We ran PET-OMat-S (machine-learned potential) on CrB-type ZrAl and found that its mean atomic volume is 19.7 Å³ per atom.

We ran PBEsol on tetragonal RhCuAl4 [P4/mmm] and found that its mean atomic volume is 16.3 Å³ per atom.

We ran PBEsol on Sn5SeTe4 [I4/mmm] and found that its ΔH_f is -0.31 eV per atom.

When wurtzite BP [P6_3mc] is calculated with r2SCAN, the mean atomic volume is 11.6 Å³ per atom. When BP (F-43m) is measured, the volume is 11.77 Å³/atom (diffraction).

When orthorhombic KNaNiF4 [Fmm2] (-1% equibiaxial strain in (110)) is calculated with r2SCAN, the largest K–ligand distance in the first coordination shell is 2.824 Å and the ε_⊥ (normal to the (110) plane) is 0.861 %.

We ran GFN1-xTB (tight binding) on rhombohedral Si7C3 [R3m] (+1.5% equibiaxial strain in (0001)) and found that its electronic DOS in a window of about ±0.2 eV centered on the Fermi energy is 0.094 states/eV per atom, its strain-induced change in total energy is 4.855 meV atom⁻¹ and its average in-plane stress (tensile positive) is 3.482 GPa.

When rhombohedral Cs4CdNi3F12 [R-3m] is calculated with PBE+U, the mean atomic volume is 17.4 Å³ per atom. Experiment gives it a volume of 16.70 Å³/atom (diffraction).

We ran PET-MAD-S 1.6 (machine-learned potential) on zinc-blende ScN and found that its bulk elastic modulus is 136 GPa. Experiment gives ScN (Fm-3m) a bulk modulus of 221 GPa (powder, synchrotron XRD in a diamond anvil cell to 53.9 GPa).